{"compound": "VTi3Si2Ge2", "space_group": "Pm", "method": "DFT (r2SCAN)", "volume per atom [Å³/atom]": 14.9}
{"compound": "tetragonal barium tin sulfide (BaSn₂S₃)", "space_group": "#139", "method": "PET-OMAD-S (machine-learned potential)", "volume per atom [Å³/atom]": 26.8, "experimental value": "BaSn2S3 (P21/m): volume 26.70 Å³/atom (diffraction)"}
{"compound": "InGa2Al2P5", "space_group": "I-4m2", "method": "DFT-PBEsol", "volume per atom [Å³/atom]": 21.2}
{"compound": "orthorhombic Ti₂Ta₂Mn intermetallic", "space_group": "#69", "method": "DFT (r2SCAN)", "volume per atom [Å³/atom]": 16.0}
{"compound": "Hf3TaCN3", "space_group": "Pm-3m", "method": "SevenNet-l3i5 (machine-learned potential)", "volume per atom [Å³/atom]": 11.6}
{"compound": "SbInS3", "space_group": "R3c", "method": "DFT-PBEsol", "volume per atom [Å³/atom]": 24.1}
{"compound": "CaCuGa2Si", "space_group": "Imm2", "method": "PET-OMat-S (machine-learned potential)", "volume per atom [Å³/atom]": 18.1}
{"compound": "monoclinic copper silicide (Cu₃Si₂)", "space_group": "#12", "method": "PET-OMAD-S (machine-learned potential)", "volume per atom [Å³/atom]": 12.1}
{"compound": "monoclinic Sn₃WS₅Se₃", "space_group": "#6", "method": "r2SCAN+rVV10", "volume per atom [Å³/atom]": 23.6}
{"compound": "rhombohedral ordered Cd₀.₇₅Hg₀.₂₅SbAs", "space_group": "#160", "system": "(0001) plane strained biaxially by +1.5%", "method": "r2SCAN+D3(BJ)+SOC", "volume per atom [Å³/atom]": 25.2}
{"compound": "tetragonal InNi₂Sn intermetallic", "space_group": "#123", "method": "DFT-PBEsol", "volume per atom [Å³/atom]": 15.1}
{"compound": "cubic magnesium nickel sulfide (MgNi₃S₄)", "space_group": "#215", "method": "DFT-PBEsol", "volume per atom [Å³/atom]": 16.4}
{"compound": "orthorhombic titanium rhodium silicide (TiRhSi)", "space_group": "#62", "method": "DFT (LDA)", "volume per atom [Å³/atom]": 13.9}
{"compound": "Mo4GeSn3", "space_group": "P-43m", "method": "DFT (r2SCAN)", "volume per atom [Å³/atom]": 28.6}
{"compound": "tetragonal MnReRh₄Al₆ intermetallic", "space_group": "#139", "method": "PET-OMat-S (machine-learned potential)", "volume per atom [Å³/atom]": 13.7}
{"compound": "orthorhombic Bi₂O₂Se", "space_group": "#71", "method": "MACE-MPA-0 (machine-learned potential)", "volume per atom [Å³/atom]": 23.0, "experimental value": "Bi2O2Se (I4/mmm): volume 18.49 Å³/atom (diffraction)"}
{"compound": "rhombohedral Ga₂InBAs₄", "space_group": "#160", "system": "(0001) plane strained biaxially by -0.8%", "method": "DFT (r2SCAN)", "volume per atom [Å³/atom]": 21.6}
{"compound": "cubic Pt₇Ga intermetallic", "space_group": "#225", "method": "PET-OMat-S (machine-learned potential)", "volume per atom [Å³/atom]": 15.5}
{"compound": "pyrochlore Sc2Si2O7", "space_group": "Fd-3m", "method": "rigid-ion Morse (force field)", "volume per atom [Å³/atom]": 9.7, "experimental value": "Sc2Si2O7 (C2/m): volume 11.47 Å³/atom (diffraction)"}
{"compound": "orthorhombic ordered Ta₀.₅Nb₀.₅Mo₄", "space_group": "#65", "method": "rev-vdW-DF2", "volume per atom [Å³/atom]": 16.0}
{"compound": "trigonal AsSeCl", "space_group": "#156", "system": "at 1 gigapascals", "method": "DFT (LDA)", "volume per atom [Å³/atom]": 21.9}
{"compound": "tetragonal rubidium potassium silver oxide (RbK₂AgO₂)", "space_group": "#139", "method": "hybrid DFT (HSE06)", "volume per atom [Å³/atom]": 23.5}
{"compound": "rhombohedral ordered Ge₀.₈Sn₀.₂S₀.₂Se₀.₈", "space_group": "#160", "method": "DFT-PBEsol", "volume per atom [Å³/atom]": 22.3}
{"compound": "rhombohedral silver silicide (Ag₂Si)", "space_group": "#166", "method": "HISS", "volume per atom [Å³/atom]": 17.5}